{"compound": "Mg2FeH6", "space_group": "No. 225", "method": "DFT-r2SCAN", "remark": "doubtful", "lowest optical phonon at the zone centre (negative if imaginary) [cm⁻¹]": 195.2}
{"compound": "TaIr3", "space_group": "No. 139", "method": "MACE-MPA-0 (machine-learned potential)", "lowest optical phonon at the zone centre (negative if imaginary) [cm⁻¹]": 94.18}
{"compound": "Sr2RuPdZn", "space_group": "No. 44", "method": "MACE-MPA-0 (machine-learned potential)", "lowest optical phonon at the zone centre (negative if imaginary) [cm⁻¹]": 77.32}
{"compound": "NpFe2Si2", "space_group": "No. 139", "system": "ε_biax = +1.5% in the (001) plane", "method": "DFT-PBEsol", "lowest optical phonon at the zone centre (negative if imaginary) [cm⁻¹]": 99.35}
{"compound": "C7H5F2NO", "space_group": "P21", "method": "r2SCAN+D3(BJ)", "lowest optical phonon at the zone centre (negative if imaginary) [cm⁻¹]": 50.09}
{"compound": "Cs2La2SSe3", "space_group": "No. 156", "method": "optPBE-vdW", "lowest optical phonon at the zone centre (negative if imaginary) [cm⁻¹]": 30.48}
{"compound": "HgBe2Te3", "space_group": "No. 44", "method": "PET-OMAD-S (machine-learned potential)", "lowest optical phonon at the zone centre (negative if imaginary) [cm⁻¹]": 39.50}
{"compound": "6H-SiC", "space_group": "No. 186", "system": "initial symmetry P63mc", "method": "DFT-PBEsol", "lowest optical phonon at the zone centre (negative if imaginary) [cm⁻¹]": 139.4, "mean electronic relative permittivity": 7.182, "long-wavelength refractive index (mean over directions)": 2.680, "birefringence (extraordinary less ordinary index)": 0.048, "expt.": "electronic permittivity = 6.7 (6H, 300 K), refractive index = 2.67 (α, 6H), size of the birefringence = 0.043 (6-layer polytype, at 589 nm, Thibault's sodium-light value)"}
{"compound": "Ba4SrPbN2Bi2", "space_group": "No. 65", "method": "SevenNet-0 (machine-learned potential)", "lowest optical phonon at the zone centre (negative if imaginary) [cm⁻¹]": -54.39}
{"compound": "HfZrO2Se2", "space_group": "No. 25", "system": "under 8 GPa pressure", "method": "DFT-PBEsol", "lowest optical phonon at the zone centre (negative if imaginary) [cm⁻¹]": 58.79}
{"compound": "NaIBr2", "space_group": "No. 166", "method": "DFT-PBEsol", "lowest optical phonon at the zone centre (negative if imaginary) [cm⁻¹]": 54.39}
{"compound": "SnHg2STe2", "space_group": "No. 156", "method": "DFT-PBEsol", "lowest optical phonon at the zone centre (negative if imaginary) [cm⁻¹]": 23.02}
{"compound": "Y2Ni3InGe4", "space_group": "No. 115", "method": "MACE-MPA-0 (machine-learned potential)", "lowest optical phonon at the zone centre (negative if imaginary) [cm⁻¹]": 52.35}
{"compound": "TiPdNi2Ge2", "space_group": "No. 99", "method": "PET-OMat-S (machine-learned potential)", "lowest optical phonon at the zone centre (negative if imaginary) [cm⁻¹]": 84.71}
{"compound": "MoPtAgAl", "space_group": "No. 216", "method": "DFT-HSE06", "lowest optical phonon at the zone centre (negative if imaginary) [cm⁻¹]": 105.2}
{"compound": "H8NC3Cl", "space_group": "No. 14", "system": "+2.4% uniaxial deformation along [010], cell otherwise fixed", "method": "DFT-PBEsol", "lowest optical phonon at the zone centre (negative if imaginary) [cm⁻¹]": 31.70, "mean electronic relative permittivity": 2.531, "long-wavelength refractive index (mean over directions)": 1.591}
{"compound": "FeRhCu2", "space_group": "No. 123", "method": "DFT-PBEsol", "lowest optical phonon at the zone centre (negative if imaginary) [cm⁻¹]": 161.7}
{"compound": "Sr2MgAl7", "space_group": "No. 115", "method": "DFT-r2SCAN", "lowest optical phonon at the zone centre (negative if imaginary) [cm⁻¹]": 59.73}
{"compound": "Rh5Fe", "space_group": "No. 123", "method": "PET-OMat-S (machine-learned potential)", "remark": "not the ground state", "lowest optical phonon at the zone centre (negative if imaginary) [cm⁻¹]": 93.93}
{"compound": "TaFeN4", "space_group": "No. 18", "method": "PET-OMat-S (machine-learned potential)", "lowest optical phonon at the zone centre (negative if imaginary) [cm⁻¹]": -182.5}
{"compound": "Sr2RhFeGe2", "space_group": "No. 115", "method": "SevenNet-0 (machine-learned potential)", "lowest optical phonon at the zone centre (negative if imaginary) [cm⁻¹]": 62.27}
{"compound": "In5PBi2Sb2", "space_group": "No. 119", "method": "MACE-MPA-0 (machine-learned potential)", "lowest optical phonon at the zone centre (negative if imaginary) [cm⁻¹]": 24.03}
{"compound": "Ni3AgIn5", "space_group": "I-4m2", "method": "PET-OMat-S (machine-learned potential)", "lowest optical phonon at the zone centre (negative if imaginary) [cm⁻¹]": 57.99}
{"compound": "In4AlP2Sb3", "space_group": "No. 5", "method": "PET-OMAD-S (machine-learned potential)", "lowest optical phonon at the zone centre (negative if imaginary) [cm⁻¹]": 49.51}